First-principles data

At the DD-RSH-CAM+SOC level, RbAg2AuS2 in C2/m, No. 12 (biaxial ε∥ = -0.8%, (010) plane) shows a computed lowest direct band-gap energy E_dir of 3.624 eV. At the PBEsol level, K2Li2SeTe in P4mm (+2.4% uniaxial strain along [110], other dimensions held) shows a computed lowest direct band-gap energy E_dir of 2.312 eV. At the HSE06 level, BaCa3Te4 in P4/mmm, No. 123 shows a computed lowest direct band-gap energy E_dir of 2.224 eV. At the HSE12s level, RbAgBr2 in R-3m, No. 166 shows a computed lowest direct band-gap energy E_dir of 3.882 eV. According to HSE06, HgCd3S2Se2 in Pmm2, No. 25 has a computed lowest direct band-gap energy E_dir of 1.219 eV. At the LDA level, BaBeSnO4 in Cm shows a computed lowest direct band-gap energy E_dir of 2.756 eV. At the HSE06 level, ZnGa2SiN4 in I-42m shows a computed lowest direct band-gap energy E_dir of 3.943 eV. At the HSE06 level, iron(II) sulfide (FeS) in P63/mmc, No. 194 (remark: doubtful) shows a computed lowest direct band-gap energy E_dir of 1.059 eV. Experimentally, FeS (P-62c) has a band gap of 0.1 eV (p-type). At the PBE0 level, GaAl2P3 in I-4m2, No. 119 (under 2 GPa pressure) shows a computed lowest direct band-gap energy E_dir of 3.269 eV. At the optB88-vdW level, Na3LiSr2O4 in Cm (+2% biaxial strain in the (100) plane) shows a computed lowest direct band-gap energy E_dir of 2.883 eV. According to evGW0@r2SCAN, ferroelectric lithium tantalate in R3c, No. 161 (under biaxial strain of +1.6% in the (10-10) plane, other dimensions fixed) has a computed lowest direct band-gap energy E_dir of 5.818 eV. In the lab, unstrained LiTaO3 (R3c) shows a smallest direct gap of 4.9 eV (298 K). At the r2SCAN0 level, cadmium gallate (CdGa2O4) in P-42m, No. 111 (biaxial ε∥ = +1.2%, (001) plane) shows a computed lowest direct band-gap energy E_dir of 4.127 eV. Experimentally, unstrained CdGa2O4 (Fd-3m) has a band gap of 3.5 eV (powder, diffuse reflectance).